crystal; space group; case; observed; functional; remark; result
RuPdP; F-43m; Au substituting for Pd, 1 in 8; -; WC; doubtful: it includes the strain energy of another functional's geometry; substitution energy 1.45 eV
monoclinic Rb2OsO2F4; C2/m; neutral V_{Rb} center, periodic cell with 36 atoms; -; r2SCAN0; doubtful; calculated widest gap near the Fermi level 2.451 eV
monoclinic CsHgBrI2 (110); P2_1/m; thickness t = 10.2 Å; -; PBEsol; -; ionization potential 6.29 eV
tetragonal HfCo4Ge6 (100); I-42m; thickness t = 9.2 Å; -; HSE06; -; calculated band gap 0.00 eV
Ge2SnF8; -; neutral Sn_{Ge} center in a sheet, periodic cell with 33 atoms; -; HSE06; -; "height between the outermost atoms 2.936 Å; mean outward shift of the defect site's first shell of neighbours 0.021 Å; largest shift of a host atom 0.161 Å"
tetragonal NiAu2In (100); I4/mmm; thickness t = 8.1 Å; -; r2SCAN; -; "mean distance to the nearest neighbour 2.714 Å; distance between the film's outermost nuclei 7.004 Å; shortest distance between two atoms 2.575 Å"
Co3PtNi2; -; (001) film, slab thickness of about 10 Å; -; PBEsol; -; work function 4.83 eV
tetragonal TaSiTe; P4/nmm; neutral Si_{Ta} center, periodic cell with 24 atoms; -; SG4; -; density of states within about 0.4 eV of the Fermi level 0.407 states/eV per atom
monoclinic ScNiF5; C2/c; neutral F_{i} center, 28 atoms per supercell, pure elements as reference; -; r2SCAN+rVV10; "not the ground state; doubtful: it includes the strain energy of another functional's geometry"; formation energy -0.83 eV
δ-AuSn; P63/mmc; Zn substituting for Au, 1 in 16; -; PBEsol; -; substitution energy 0.33 eV
orthorhombic LaPd4Ga; Cmmm; Zn_{Ga} center, 1 of 6 replaced; -; PBEsol; -; density of states within about 0.4 eV of the Fermi level 0.346 states/eV per atom
monoclinic Mg3Zn8Ga; Cm; neutral V_{Mg} center (next to 4 Mg and 12 Zn), 36 atoms per supercell, pure elements as reference; -; PET-OMAD-S (machine-learned potential); -; formation energy 1.02 eV
rhombohedral Zr3TaS8; R-3m; sheet, N = 2 layers; -; r2SCAN+D3(BJ); -; density of states within about 0.2 eV of the Fermi level 0.359 states/eV per atom
SrBiO2Cl; P21/m; neutral O vacancy (3-fold site), 30-atom cell; undoped SrBiO2Cl (Cmcm): band gap 3.5 eV (powder); HSE06; -; "calculated widest gap near the Fermi level 2.468 eV; calculated gap between filled and empty levels 2.468 eV"
monoclinic In2GaP2As; Cm; -; -; PET-OMAD-S+D3(BJ) (machine-learned potential); -; "shear modulus (Hill average) 31.38 GPa; Young's modulus (Hill average) 81.80 GPa; Poisson's ratio (Hill average) 0.303; Vickers hardness (empirical estimate) 4.738 GPa; longitudinal speed of sound in a polycrystal 4.670 km/s; transverse speed of sound in a polycrystal 2.481 km/s"
rhombohedral NaLiMgCoF6; R3; -; -; rVV10+U; -; magnetic moment 0.30 μB/atom
rhombohedral TiNb2Ru4Al; R-3m; neutral V_{Ti} center, periodic cell with 32 atoms; -; HSE06; -; density of states within about 0.4 eV of the Fermi level 0.092 states/eV per atom
AgP2VS6; -; sheet; -; LDA; not the ground state; work function 5.65 eV
monoclinic Co2PdNi6; C2/m; -; -; r2SCAN; -; "lattice constant a 7.932 Å; lattice constant b 3.519 Å; lattice constant c 7.538 Å"
orthorhombic La2AlSi (010); Pmc2_1; thickness t = 6.1 Å; -; r2SCAN; -; density of states within about 0.2 eV of the Fermi level 1.125 states/eV per atom
hexagonal La3RhZn3Ge2; P-62m; -; -; PET-MAD-S 1.6 (machine-learned potential); -; "elastic constant C44 57.76 GPa; highest zone-centre vibration of the computed cell 169.9 cm⁻¹; Poisson's ratio (Hill average) 0.262; longitudinal speed of sound in a polycrystal 4.001 km/s; transverse speed of sound in a polycrystal 2.271 km/s; elastic Debye temperature 269.5 K"
Bi3SbSe8; P1; -; -; r2SCAN+D3(BJ); -; mean distance from Bi to its 5 nearest neighbours 2.900 Å
cubic ordered RuPdSb0.25As0.75; P-43m; -; -; PBEsol; -; volume 16.2 Å³/atom
trigonal RbMgIrCl6 (11-20); P312; thickness t = 9.4 Å; -; HSE06; -; electron affinity 4.75 eV
orthorhombic Bi2O2S (100); Pnnm; thickness t = 5.7 Å; -; r2SCAN+rVV10; -; ionization potential 5.41 eV
monoclinic Fe5Al; C2/m; Ni_{Fe} center (next to 8 Fe), 1 of 20 replaced; -; r2SCAN; -; substitution energy 0.18 eV
HfSSe; P1; As substituting for Se (site 1 of 5), 1 in 10; -; r2SCAN+D3(BJ)-ATM; doubtful; "net spin moment of the cell 0.222 μB; largest spin moment on one atom 0.066 μB"
cubic NbSi (001); P2_13; thickness t = 5.0 Å; -; r2SCAN; -; "mean distance to the nearest neighbour 2.604 Å; distance between the film's outermost nuclei 3.002 Å; shortest distance between two atoms 2.594 Å"
α-NiMoO4; -; -; band gap 2.2 eV, ordered moment 1.62 μB (for Ni, 1.5 K, neutron powder diffraction); HSE03; -; "calculated widest gap near the Fermi level 3.716 eV; calculated gap between filled and empty levels 3.716 eV; largest spin moment on one atom 1.730 μB"
monoclinic Y5HfN6 (010); C2/m; thickness t = 10.1 Å; -; r2SCAN+D3(BJ)-ATM; -; work function 2.78 eV
ZrAu2Ga; Fm-3m; (110) surface, 9.3 Å film; -; r2SCAN; -; work function 4.66 eV
tetragonal Ba8Bi5Te; I-4; P_{Bi} center (site 2 of 2), 1 of 10 replaced; -; r2SCAN; -; "lattice constant a 10.59 Å; lattice constant c 10.57 Å; mean distance from the doped site to its 8 nearest neighbours 3.532 Å; change in volume per atom -1.917 %"